DFT results

When UCoSn5 (P4/mmm, no. 123) is calculated with PBEsol, the ρ_calc is 9.678 g/cm3, the nearest-neighbor distance averaged over all atoms is 2.822 Å, the cell parameter a is 4.482 Å, the c-axis lattice parameter is 7.607 Å and the mean distance between the cobalt site and the 8 closest atoms is 2.683 Å.
When CaAu4Sn (F-43m) is calculated with MS0, the electronic density of states near the Fermi level (within about 0.2 eV) is 0.244 states/eV per atom.
When ZrSnS2Se2 (Cm, no. 8) (+3% biaxial strain in the (010) plane) is calculated with PBEsol, the cell volume per atom is 25.6 Å³/atom.
We ran PBEsol on Be2Ge2P3Sb (C2) (on the lattice of Be2Ge2P3As) and found that its modulus of rigidity (Hill average) is 59.83 GPa, its isotropic Young's modulus in the Voigt–Reuss–Hill (VRH) scheme is 150.0 GPa, its Hill-averaged Poisson ratio is 0.254, its polycrystalline P-wave velocity is 6.416 km s⁻¹ and its aggregate shear-wave velocity VS is 3.686 km s⁻¹.
We ran r2SCAN+D3(BJ) on CF5NS2 (P-1, no. 2) (+2% biaxial strain in the (100) plane, other dimensions held) and found that its E_strain is -0.426 meV per atom and its mean in-plane stress σ∥ (positive = tensile) is 0.482 GPa.
We ran MS-PBEl on CO2 (C2221) and found that its cell volume per atom is 8.1 Å³/atom. In the lab, CO2 (Pa-3) shows a volume of 14.82 Å³/atom (150 K, diffraction).
When BaHgSi (P6_3/mmc, no. 194) is calculated with LDA, the C33 is 76.42 GPa, the C44 is 35.92 GPa, the Hill-averaged Poisson ratio is 0.249, the polycrystalline P-wave velocity is 3.833 km s⁻¹, the aggregate shear-wave velocity VS is 2.216 km s⁻¹ and the ΘD (elastic) is 243.6 K.
When a 2D sheet of TaMoS2Se2 is calculated with rev-vdW-DF2 (remark: doubtful), the workfunction is 6.01 eV.
When Mn6NiAl (Pm-3) is calculated with r2SCAN, the cell volume per atom is 14.5 Å³/atom.
When ScHfAu4Si2 (Amm2, no. 38) (-1.6% biaxial strain in the (001) plane) is calculated with r2SCAN, the cell parameter a is 6.873 Å, the unit-cell edge length b is 3.963 Å, the c-axis lattice parameter is 10.08 Å, the ρ_calc is 12.91 g/cm3, the nearest-neighbor distance averaged over all atoms is 2.605 Å and the shortest Si nearest-neighbour distance is 2.518 Å.
We ran PET-OMat-S (machine-learned potential) on AlGaTe2 (P4/nmm, no. 129) (-1% biaxial strain in the (001) plane) and found that its E_strain is 1.162 meV per atom and its mean in-plane stress σ∥ (positive = tensile) is -0.722 GPa.
When Cs3RbF4 (Im-3m, no. 229) is calculated with PBEsol, the bulk modulus B0 is 32 GPa.
When TaPt2Cu (P4/mmm, no. 123) is calculated with HSE06 (remark: doubtful: it includes the strain energy of another functional's geometry), the formation energy per atom is -0.59 eV per atom.
When Cd2Hg4S3Se3 (P3m1, no. 156) is calculated with r2SCAN, the cell volume per atom is 27.7 Å³/atom.
We ran r2SCAN on Fe2NiAl3 (P4/mmm, no. 123) and found that its electronic density of states near the Fermi level (within about 0.2 eV) is 0.716 states/eV per atom, its spin polarisation of the electronic states near the Fermi level is -65.47 % and its maximum local spin moment is 0.584 μB.
We ran vdW-DF-cx on HfMo2 (Fd-3m, no. 227) and found that its computed energy gap is 0.00 eV. In the lab, HfMo2 (hP24 (Ni2Mn type), P63/mmc) shows a band gap of 0 eV (a metal, no gap).